| formula | space group | system | functional | remark | calculated band gap [eV] | expt. |
|---|---|---|---|---|---|---|
| (1 0 0) orthorhombic Ni3CoFe3 surface | Imm2, #44 | 3.7 Å slab | PBEsol | - | 0.00 | - |
| hexagonal CuScSi | P-62m, #189 | - | PBE | - | 0.00 | - |
| monoclinic Mo5W | C2/m, #12 | - | rev-vdW-DF2 | - | 0.00 | - |
| (1 0 0) monoclinic AlInO3 surface | C2/m, #12 | 6.3 Å slab | PBEsol | - | 2.62 | - |
| GeSb2Te4 | R3m | sheet, 1 layer | LDA | - | 0.34 | - |
| NiO | Fm-3m | (001) surface, 4.2 Å film | PBE | not the ground state | 0.00 | bulk NiO (rock salt, Fm-3m): band gap = 3.7 eV |
| monoclinic InAl5N6 | C2/m, #12 | - | PBEsol | - | 3.21 | - |
| monoclinic Ge4SeS3 | Pm, #6 | - | LDA | - | 0.93 | - |
| OsSbSe | P21/c | (100) surface, 11.7 Å film | SCAN | - | 0.22 | - |
| (10-10) 2H-SiC surface | P6_3mc, #186 | d_slab = 8.0 Å, hydrogen termination | HSE06@PBE | - | 3.98 | bulk SiC (2H, P63mc): band gap = 3.2 eV |
| In3Ni2 | - | (0001)-oriented slab, ~10 Å thick, outermost In replaced by Ge | LDA | - | 0.00 | - |
| MgSiO3 | - | (001)-oriented slab, ~7 Å thick | vdW-DF-C09 | - | 3.21 | - |
| monoclinic NbTaScYO8 | P2, #3 | - | r2SCAN | - | 4.15 | - |
| tetragonal Pb4TeSSe2 | P4mm, #99 | - | PBE | - | 0.31 | - |
| monoclinic Ni2CuI6 | C2/m, #12 | - | r2SCAN+rVV10 | not the ground state | 0.00 | - |
| rocksalt NaBr | Fm-3m, #225 | - | GW (G0W0@PBE) | - | 6.77 | band gap = 7.1 eV |
| (11-20) trigonal AlGaN2 surface | P3m1, #156 | 7.9 Å slab | PBE0@PBE | - | 3.99 | - |
| (0 1 0) monoclinic Al3CuTi2 surface | Cm, #8 | 5.8 Å slab | PBE | - | 0.00 | - |
| trigonal MoSSe | P3m1, #156 | nanosheet, 4-layer stack | rev-vdW-DF2 | doubtful: so small a gap may close between the k-points | 0.05 | MoSSe (P3m1): optical gap = 1.68 eV (film, 1 layer, photoluminescence) |
| monoclinic BiSbSe2Te | C2/m, #12 | - | HSEsol | - | 0.53 | BiSbSe2Te (tetradymite solid solution, R-3m): band gap = 0.3 eV (77 K, scanning tunneling spectroscopy) |
| monoclinic ZrHf2S3Se3 | Cm, #8 | nanosheet, 2-layer stack | LDA | - | 0.46 | - |
| monoclinic Sn2GeSe6 | C2/m, #12 | - | HSE06 | doubtful: the step to a band edge, which was taken from another method's bands, may not hold here | 0.61 | - |
| (0 0 1) monoclinic PdAs2 surface | C2/c, #15 | 13.3 Å slab | LDA | - | 0.00 | - |
| rhombohedral TlSbTe2 | R-3m, #166 | - | HSE06@PBE | - | 0.40 | - |